Computed values

| compound | space group | system | functional | remark | ΔEf [eV atom⁻¹] | expt. |
|---|---|---|---|---|---|---|
| TiW2CN2 | Amm2 | - | PET-OMat-S (machine-learned potential) | - | -0.52 | - |
| tetragonal LiCuO | I4/mmm, No. 139 | - | DFT-PBEsol | - | -1.21 | formation enthalpy = -391.9 kJ/mol (powder, 298 K, oxide melt drop solution calorimetry) |
| monoclinic NbNiGe2Si2 | C2, No. 5 | - | DFT-PBEsol | - | -0.11 | - |
| paraelectric LiNbO3 | - | - | SevenNet-l3i5 (machine-learned potential) | - | -2.45 | LiNbO3 (R3c): formation enthalpy = -1338 kJ/mol, or -2.774 eV/atom |
| orthorhombic ZrHf3Si8 | C222, No. 21 | - | SevenNet-l3i5 (machine-learned potential) | - | -0.54 | - |
| ScAlO3 | I4/mcm | - | MACE-MPA-0 (machine-learned potential) | - | -3.22 | - |
| tetragonal MnFePt | I4mm, No. 107 | - | DFT-PBE | - | -0.08 | - |
| tetragonal SnGe2Te3 | I4/mmm, No. 139 | - | DFT-PBE | - | -0.14 | - |
| tetragonal GeAlAsSe | P4/mmm, No. 123 | - | DFT-r2SCAN | - | -0.21 | - |
| AgInTe2 | R-3m | - | DFT-PBEsol | - | -0.17 | AgInTe2 (I-42d): formation enthalpy = -115.1 kJ/mol (powder, 298 K, solid-state EMF at 420-489 K) |
| trigonal Ge2Al2O5 | P-3m1, No. 164 | - | DFT (LDA) | doubtful: it includes the strain energy of another functional's geometry | -1.97 | - |
| monoclinic YSc2N3 | P2_1/m, No. 11 | - | PET-OMat-S (machine-learned potential) | - | -1.86 | - |
| orthorhombic Pb2ZrTiO6 | Pmm2, No. 25 | - | DFT-PBE | - | -2.41 | - |
| monoclinic MgBeTe4 | P2_1/c, No. 14 | - | PET-OMAD-S (machine-learned potential) | - | -0.30 | - |
| LaRu3Si2 | P6/mmm | - | rSCAN | doubtful: it includes the strain energy of another functional's geometry | -0.67 | - |
| orthorhombic In7N2P3As2 | Imm2, No. 44 | - | SCAN | doubtful: it includes the strain energy of another functional's geometry | -0.13 | - |
| As2Te3 | - | freestanding sheet | DFT-PBEsol | doubtful: it includes the strain energy of another functional's geometry | 0.05 | - |
| hexagonal BaNi9P5 | P6_3/mmc, No. 194 | - | DFT-PBE | - | -0.68 | - |
| tetragonal Sc2BC2 | I4/mmm, No. 139 | - | revTPSS | - | -0.70 | - |
| orthorhombic Pb3Sn2O7 | Cmcm, No. 63 | - | DFT-PBEsol | - | -1.41 | - |
| hexagonal TaAlN2 | P-6, No. 174 | - | DFT-PBE | - | -0.75 | - |
| cubic SnSiO4 | F-43m, No. 216 | - | DFT-PBE | doubtful: it includes the strain energy of another functional's geometry | -1.81 | - |
| cubic Ge3N4 | I-43d, No. 220 | - | PET-OMat-S (machine-learned potential) | - | -0.04 | Ge3N4 (phase not stated): formation enthalpy = -15.1 kcal/mol, or -0.0935 eV/atom (298 K) |
| BiInTa2Se8 | P2 | - | DFT (LDA) | doubtful: it includes the strain energy of another functional's geometry | -0.51 | - |
| Na2MnCoAs2 | P-4m2 | - | DFT-PBEsol | doubtful | -0.33 | - |
| orthorhombic BaPbO3 | - | relaxed from C2/m | MACE-MPA-0 (machine-learned potential) | - | -1.85 | - |
| HfTiGe2 | Pmn21 | - | PET-OMAD-S (machine-learned potential) | - | -0.70 | - |
| trigonal SiGe15 | P3m1, No. 156 | - | DFT-PBE | doubtful: it includes the strain energy of another functional's geometry | 0.05 | - |
| orthorhombic CaZn2PBi | Pmmm, No. 47 | - | PET-MAD-S 1.6 (machine-learned potential) | - | -0.46 | - |
| Zn3SiSe | P3m1 | - | DFT-r2SCAN | - | -0.01 | - |
| trigonal InGa7Te8 | P3m1, No. 156 | - | SevenNet-0+D3(BJ) (machine-learned potential) | - | -0.31 | - |
| Heusler LiAg2Sn | - | - | PET-MAD-S 1.6 (machine-learned potential) | - | -0.20 | - |